Simulation summary

With LAK, we obtain for Co2GeNi2Si [P4mm, No. 99] (at the lattice parameters of Pd2Ni2GeSi) a DOS within ~0.2 eV of EF of 0.319 states/eV per atom, a near-EF spin polarization of -17.48 % and a maximum local spin moment of 1.433 μ_B.
Calculations on C2MoW [Pmm2, No. 25] with r²SCAN-L yield an average volume per atom of 10 Å³ per atom.
With r²SCAN, we obtain for AgAu3CsP2Rb [Cm, No. 8] an average volume per atom of 33 Å³ per atom.
Calculations on MgTi3N [Pm-3m] with r²SCAN yield an average volume per atom of 15 Å³ per atom.
With PBEsol+SOC, we obtain for BPt [P4/nmm, No. 129] (remark: doubtful: the k-mesh, or the interpolation on it, may be too coarse) a ⟨vF⟩ of 3.938 10⁵ m/s.
In the lab, Al0.75Ga0.25N (alloy, wurtzite, P63mc) shows a band gap of 5.25 eV (film, 300 K, deep-UV photoluminescence). With LDA, we obtain for Al3GaN4 [Amm2, No. 38] a calculated energy band gap of 3.4 eV.
With PBEsol, we obtain for Ba3In2O5Se [P4/mmm, No. 123] an elastic stiffness c13 of 47.63 GPa, an elastic stiffness c33 of 87.54 GPa, an elastic stiffness c44 of 28.64 GPa, a Hill-averaged Poisson ratio of 0.307, a vL (polycrystal) of 4.399 km/s and a transverse sound velocity vt of the polycrystalline aggregate of 2.323 km/s.
Calculations on Li2SiZn [F-43m, No. 216] with HSE06 yield a calculated lowest direct bandgap of 1.719 eV.
With rev-vdW-DF2, we obtain for IrScSn [F-43m, No. 216] a heat of formation of -0.7 eV atom⁻¹.
Calculations on La3MoO6 [R-3, No. 148] with HISS (remark: not the ground state) yield a maximum local spin moment of 2.096 μ_B.
With MACE-MPA-0 (machine-learned potential), we obtain for N3Nb2Ti2 [C2/m, No. 12] (remark: without LO-TO splitting) a maximum zone-center phonon frequency (no LO-TO splitting) of 566 cm-1.
As measured, In2O4Sr (Pnma) has a volume of 13.10 Å³/atom (diffraction). With PET-MAD-S 1.6+D3(BJ) (machine-learned potential), we obtain for In2O4Sr [Fd-3m, No. 227] an average volume per atom of 15 Å³ per atom.
Calculations on FeSn [Cmmm, No. 65] with AM05 yield a magnetic moment per atom of 1.0 μ_B/atom.
With MACE-MPA-0 (machine-learned potential), we obtain for Hf4Mo [R-3m, No. 166] a K0 of 131 GPa.
With B3LYP, we obtain for AlGa3Se6 [P1, No. 1] an average volume per atom of 27 Å³ per atom.
Calculations on Co5Pd [P-3m1] (at 15 GPa) with LDA yield a magnetic moment per atom of 1.4 μ_B/atom.
Calculations on CN2Nb2Ti2 [Imm2, No. 44] (at the lattice parameters of Nb2Mo2CN2) with HSE03 yield a DOS within ~0.2 eV of EF of 0.378 states/eV per atom.
Calculations on Al4CSO3 [Cmc21] with GW (G₀W₀@r²SCAN) yield a calculated energy band gap of 6.0 eV.
With PBEsol, we obtain for Ca2CdWO6 [R3] a calculated lowest direct bandgap of 3.264 eV.
Calculations on AlIrMnTa [F-43m, No. 216] with HSE06 yield a unit cell dimension a of 6.072 Å, a mass per unit volume of 13.51 g/cc, a ⟨dNN⟩ of 2.629 Å, a shortest Ir nearest-neighbour distance of 2.629 Å and a longest Ir–neighbour distance in the first coordination sphere of 2.629 Å.
With GAM, we obtain for antiperovskite Ca3SnO [Pm-3m] (-3% uniaxial strain along [111]) an energy difference ΔE with respect to the unstrained lattice of 8.076 meV/atom and a uniaxial stress (tension positive) of -3.539 GPa.
With r²SCAN, we obtain for Al3GaP2As2 [Amm2] an average volume per atom of 22 Å³ per atom.
Calculations on BrCl3Se2Sr4 [Cm, No. 8] with PBEsol yield a Hill shear modulus of 10.50 GPa, an isotropic Young's modulus in the Voigt–Reuss–Hill (VRH) scheme of 26.68 GPa, a Hill-averaged Poisson ratio of 0.270, a vL (polycrystal) of 2.956 km/s and a transverse sound velocity vt of the polycrystalline aggregate of 1.660 km/s.
Calculations on Pb2AuI7 [P-1] with SG4 yield a heat of formation of -0.5 eV atom⁻¹.